Computed values

r²SCAN run on hexagonal HfPtGa intermetallic in No. 194 finished: volume = 16.8 Å³ per atom
HISS run on BaAu4ZnIn in I-4m2 finished: volume = 21.3 Å³ per atom
PET-MAD-S 1.6+D3(BJ) (machine-learned potential) run on tetragonal ordered Zn2Se0.5S0.5Po in No. 82 finished: volume = 25.4 Å³ per atom
AM05 run on rhombohedral Ba2CuSi (barium copper silicide) in No. 160 finished: volume = 35.0 Å³ per atom
r²SCAN run on tetragonal AuCu2Zn intermetallic in No. 139 finished: volume = 13.6 Å³ per atom
LDA run on rhombohedral Ag2TeBr6 in No. 148 finished: volume = 25.7 Å³ per atom
HSE06 run on tetragonal ordered MgS0.8Te0.2 in No. 119 finished: volume = 24.5 Å³ per atom
BEEF-vdW run on cubic Mo3Ir intermetallic in No. 223 finished: volume = 15.6 Å³ per atom
HSE06 run on monoclinic Al6P3SbAs2 in No. 8 finished: volume = 22.6 Å³ per atom
PET-MAD-S 1.6 (machine-learned potential) run on MgZn4Se3Te2 in R3m finished: volume = 25.8 Å³ per atom
PBEsol run on trigonal Zn2LaS3 (zinc lanthanum sulfide) in No. 164 finished: volume = 18.7 Å³ per atom
LDA run on cubic carbon in No. 227, biaxial ε∥ = +3%, (110) plane finished: volume = 5.8 Å³ per atom; vs expt.: unstrained C (Fd-3m): volume 5.67 Å³/atom (293 K, diffraction)
PBEsol run on rhombohedral Al6Si5 (aluminum silicide) in No. 167, biaxial ε∥ = -0.8%, (0001) plane finished: volume = 18.8 Å³ per atom
EAM (force field) run on trigonal Co2AgAl intermetallic in No. 156 finished: volume = 14.0 Å³ per atom
LDA run on tetragonal YAg2In4 intermetallic in No. 123 finished: volume = 21.8 Å³ per atom
SevenNet-l3i5 (machine-learned potential) run on cubic NbRh2Cu intermetallic in No. 225 finished: volume = 14.6 Å³ per atom
PET-MAD-S 1.6 (machine-learned potential) run on rhombohedral KLaO2 (potassium lanthanum oxide) in No. 166 finished: volume = 18.5 Å³ per atom; vs expt.: volume 18.49 Å³/atom (diffraction)
r²SCAN run on tetragonal ZrNi2Si2 (zirconium nickel silicide) in No. 139, biaxial ε∥ = -1.2%, (001) plane finished: volume = 13.4 Å³ per atom; vs expt.: unstrained ZrNi2Si2 (I4/mmm): volume 13.61 Å³/atom (diffraction)
PET-OMat-S (machine-learned potential) run on rhombohedral CdTlAsSe in No. 160 finished: volume = 31.2 Å³ per atom
r²SCAN run on orthorhombic Ru2PdPtO8 (ruthenium palladium platinum oxide) in No. 71 finished: volume = 10.6 Å³ per atom
AM05 run on rhombohedral YAgOSe in No. 166 finished: volume = 18.1 Å³ per atom
r²SCAN run on monoclinic ordered IrAsTe0.5Se0.5 in No. 4 finished: volume = 18.9 Å³ per atom
r²SCAN+D3(BJ) run on In2Ga2SSe3 in Pm, -3% biaxial strain in the (001) plane finished: volume = 25.1 Å³ per atom
HSE06 run on orthorhombic TiSn intermetallic in No. 62 finished: volume = 19.9 Å³ per atom
HSE06 run on orthorhombic Sr2CuAgF8 (strontium copper silver fluoride) in No. 69 finished: volume = 15.1 Å³ per atom
SCAN+rVV10 run on trigonal PtTa2S3Se3 in No. 156 finished: volume = 20.8 Å³ per atom
WC run on cubic magnesium orthogermanate in No. 227 finished: volume = 10.2 Å³ per atom; vs expt.: volume 10.01 Å³/atom (diffraction)
PBEsol run on tetragonal La4Cu3Zn intermetallic in No. 123, at p = 8 GPa finished: volume = 21.1 Å³ per atom
PBEsol run on monoclinic mercury(II) molybdate in No. 15, biaxial ε∥ = -1.2%, (100) plane finished: volume = 13.4 Å³ per atom; vs expt.: unstrained HgMoO4 (C2/c): volume 13.58 Å³/atom (diffraction)
r²SCAN run on Ba2Bi2O2S3 in C2/m finished: volume = 25.0 Å³ per atom
PBEsol run on tetragonal GaAl2N3 (gallium aluminum nitride) in No. 129, at p = 10 GPa finished: volume = 8.4 Å³ per atom
rMS-RPBEl run on tetragonal W2Ru2CuAl3 intermetallic in No. 99 finished: volume = 14.6 Å³ per atom